Calculated properties

formula, symmetry, expt., method, atomic volume [Å3/atom]
K2Mg3Mo6O16, P-3m1, -, DFT-r2SCAN, 12.6
TbCuAuAs2, P3m1, -, DFT-r2SCAN, 20.2
Mn4SnBi3, P63/mmc, -, r2SCAN+rVV10, 23.0
Ta8Mo4AsSe23, Cm, -, r2SCAN+rVV10, 21.5
Lu2SeS2, R-3m, -, rev-vdW-DF2, 24.9
ScMnB4, Pbam, -, DFT-r2SCAN, 8.8
Cu2TiO3, Pccm, -, r2SCAN+U, 14.8
GdBiO3, P42/m, -, DFT-r2SCAN, 18.0
Zn15Sn8GeSi8P32, P-4, -, r2SCANh, 20.8
cubic SrVO3, -, volume = 11.32 Å³/atom (diffraction), DFT-HSE06, 11.3
Cs7LiPt4Br8Cl16, Cmm2, -, HSEsol, 31.0
CuHg6Zn8CmSe8S8, Cm, -, r2SCAN+rVV10, 23.7
Ta2O5 (tantalum(V) oxide), I4/mmm, Ta2O5 (Pmmm): volume = 12.73 Å³/atom (diffraction), r2SCAN+rVV10, 17.8
La3YO5Te, P3m1, -, DFT-r2SCAN, 18.5
Zn2Be2TeSe3, Pc, -, DFT-r2SCAN, 21.1
Ag14In6Ga7IrO28, P-3, -, HSEsol, 12.9